First-principles data

* monoclinic CsSnCl$_{3}$(010) surface, terminated by a half layer of Cs, with SnCl beneath, from the bulk band edges: r2SCAN+rVV10 conduction band minimum below the vacuum level 2.14 eV; vs experiment: CsSnCl3 (Pm-3m): electron affinity = 3.47 eV (film, IPES aligned with DFT DOS)
* GdBi$_{2}$O$_{4}$I(001) surface (P4/mmm), terminated by a half layer of I, with Bi beneath, from the bulk band edges: HSE06 conduction band minimum below the vacuum level 5.03 eV
* Hg$_{2}$Cd$_{2}$ZnSe$_{5}$(1110) surface (I$\bar{4}$m2), Hg$_{2}$Cd$_{2}$ZnSe$_{5}$-terminated, with Hg$_{2}$Cd$_{2}$ZnSe$_{5}$ beneath, from the bulk band edges: HSE06 conduction band minimum below the vacuum level 5.12 eV
* NaY$_{3}$SiS$_{7}$(10$\bar{1}$0) surface (P6$_{3}$), terminated by a half layer of Na, with S beneath, from the bulk band edges: HSE06 conduction band minimum below the vacuum level 1.51 eV
* Cu2GaAlSe4 (I-4), (101) surface, ending in Cu over Se, Cu, Se and Al, from the bulk band edges: HSE06 conduction band minimum below the vacuum level 3.93 eV
* Ni2Ge(BO3)2 (R-3), (0001) surface, ending in half a plane of Ge over BO3, from the bulk band edges: HSE06 conduction band minimum below the vacuum level 2.11 eV
* CaAgVO$_{4}$(010) surface (Pnma), O-terminated, with CaAgVO$_{2}$ beneath, from the bulk band edges: r2SCAN conduction band minimum below the vacuum level 3.83 eV
* AgCuGa$_{2}$Se$_{4}$(102) surface (I$\bar{4}$), Se-terminated, with AgCuGa$_{2}$Se$_{2}$ beneath, from the bulk band edges: HSE06 conduction band minimum below the vacuum level 4.47 eV
* AgMg$_{2}$AlS$_{4}$(110) surface (I$\bar{4}$2m), AgAlS$_{2}$-terminated, with S beneath, from the bulk band edges: r2SCAN conduction band minimum below the vacuum level 3.50 eV
* orthorhombic CsCaI$_{3}$(010) surface (Pnma), I-terminated, with Ca beneath, from the bulk band edges: r2SCAN+rVV10 conduction band minimum below the vacuum level 2.02 eV
* In$_{3}$(PO$_{4}$)$_{2}$(100) surface (I$\bar{4}$3d), terminated by a half layer of O, with P, 2 O, 3 In, 2 O, P, 4 O and P beneath, from the bulk band edges: HSE06 conduction band minimum below the vacuum level 3.19 eV
* RbCd(CO$_{3}$)F(0001) surface (P$\bar{6}$m2), terminated by a half layer of RbF, with CdCO$_{3}$ beneath, from the bulk band edges: HSE06 conduction band minimum below the vacuum level 2.20 eV
* LaAuOSe (Cmme), (001) surface, ending in half a plane of Au over Se, from the bulk band edges: HSE06 conduction band minimum below the vacuum level 4.36 eV
* Ca$_{4}$RuO$_{6}$(01$\bar{1}$2) surface (R$\bar{3}$c), terminated by a half layer of Ca, with O beneath, from the bulk band edges: r2SCAN (remark: The ionisation energy lies outside the usual range, so it may be wrong) conduction band minimum below the vacuum level 0.70 eV
* β-Cu$_{2}$V$_{2}$O$_{7}$(001) surface (C2/c), Cu-terminated, with O beneath, from the bulk band edges: r2SCAN conduction band minimum below the vacuum level 5.61 eV
* Sr14Al8Ge3 (R-3), (01-12) surface, ending in half a plane of Sr over Al, from the bulk band edges: HSE06 conduction band minimum below the vacuum level 2.76 eV
* ordered In$_{0.75}$Ga$_{0.25}$Sb(101) surface (I$\bar{4}$2m), terminated by a half layer of Sb, with In beneath, from the bulk band edges: r2SCAN+rVV10 conduction band minimum below the vacuum level 4.42 eV
* Ba$_{2}$Nd$_{2}$Co$_{4}$O$_{11}$(001) surface (Pmmm), Co$_{2}$O$_{3}$-terminated, with 2 O beneath, from the bulk band edges: r2SCAN (remark: 4f levels left out) conduction band minimum below the vacuum level 5.26 eV
* TlBi$_{2}$Cl$_{7}$(10$\bar{1}$) surface (P$\bar{1}$), Cl-terminated, with Cl and 3 Cl beneath, from the bulk band edges: HSE06 conduction band minimum below the vacuum level 3.75 eV
* AgC6F5 (Cmcm), (100) surface, ending in 2 F over 2 C, from the bulk band edges: r2SCAN+rVV10 conduction band minimum below the vacuum level 3.47 eV
* BaZrF$_{6}$(110) surface (Cmme), terminated by 2 F, with F beneath, from the bulk band edges: r2SCAN conduction band minimum below the vacuum level 1.90 eV
* Ca$_{6}$GaN$_{5}$(10$\bar{1}$2) surface (P6$_{3}$/mcm), Ca-terminated, with N, Ca and CaN beneath, from the bulk band edges: r2SCAN conduction band minimum below the vacuum level 1.83 eV
* tetragonal PbTiO$_{3}$(100) surface, terminated by a half layer of PbO, with TiO$_{2}$ beneath, from the bulk band edges: r2SCAN conduction band minimum below the vacuum level 3.03 eV
* Ba$_{2}$InAlSe$_{5}$(010) surface (Cmc2$_{1}$), In-terminated, with Se beneath, from the bulk band edges: HSE06 conduction band minimum below the vacuum level 4.16 eV